Calculated properties

According to r²SCAN+rVV10, the point defect S_Se (site 1 of 2) in Nb2MoSe2Te4 [P3m1] (1 in every 8 substituted) has a lattice constant a of 3.532 angstrom, a unit-cell edge length c of 21.31 angstrom, an average bond length at the dopant site (3 nearest neighbors) of 2.467 angstrom and a ΔV/V (per-atom volumes) of -0.487 %.
At the r²SCAN level, GaBAsSb [Pmm2] shows a density of electronic states g(E) within roughly 0.4 eV on either side of the Fermi level of 0.053 states/eV per atom.
At the r²SCAN+rVV10 level, the point defect Ru_Rh in Hf3RhCu2Al3 [P31m] (1 in every 6 substituted) shows a substitutional energy of 1.00 eV.
According to PET-MAD-S 1.6 (machine-learned potential), the point defect V_Mo^{0} (site 2 of 3) in Hf2Ta3Mo3C8 [P1] (32-atom host supercell, chemical potentials taken from the elemental phases) has an E_form of 2.59 eV.
At the HSE06 level, the point defect V_N^{0} (site 2 of 5) in Ta3W5C3N5 [Pm] (32-atom host supercell, chemical potentials taken from the elemental phases) (remark: doubtful: it includes the strain energy of another functional's geometry) shows an E_form of 1.13 eV.
At the HSEsol level, BaSnS3 [Pnma] shows a calculated direct gap Eg,dir of 1.938 eV.
According to HSE06, proustite Ag3AsS3 has a calculated band-gap energy of 1.92 eV. In experiments on it, the band gap is 2.0 eV (approximate).
At the LDA level, MgYPdAg [F-43m] shows a density of electronic states g(E) within roughly 0.2 eV on either side of the Fermi level of 0.642 states/eV per atom and a Fermi velocity averaged over the Fermi surface of 5.965 10⁵ m/s.
At the HSE06 level, Cd4ZnSeTe4 [I-4m2] shows a calculated largest energy gap near the Fermi level of 1.474 eV and a calculated occupied-unoccupied gap of 1.474 eV.
According to HSE06, Ca3Ni2O6 [I4/mmm] has a calculated band-gap energy of 0.00 eV.
At the HISS+SOC level, In2HfO5(0 0 1) surface [Cmcm] (t_film = 16.1 Å) shows a calculated direct gap Eg,dir of 4.490 eV.
According to HSE06, a neutral O interstitial in Ba4ScNb3O12 [Im-3m] (40-atom cell, from the pure elements) (remark: doubtful: it includes the strain energy of another functional's geometry) has an E_form of -1.37 eV.
According to BEEF-vdW, CoPt2Ni4(11-20) surface [R3m] (t_film = 6.5 Å) (remark: doubtful: it includes the strain energy of another functional's geometry) has a surface energy σ of 1.91 J m-2.
At the LDA level, HZn2BO4 [P2_1] (remark: doubtful: it includes the strain energy of another functional's geometry) shows a ΔHf of -1.94 eV/atom. Measurements on it find a formation enthalpy of -3030 kJ/mol for Zn4B2H2O8, or -1.963 eV/atom (powder, solution calorimetry in hydrochloric acid).
According to PBEsol, MoRh2(0 0 1) surface [Pnma] (t_film = 8.2 Å) has a work function Φ of 4.31 eV.
According to PBEsol, Ta2Au [P-1] (remark: doubtful: it relaxed to a cell whose proportions differ from the given one's by over 8%) has a volume per atom of 17.4 Å³ per atom.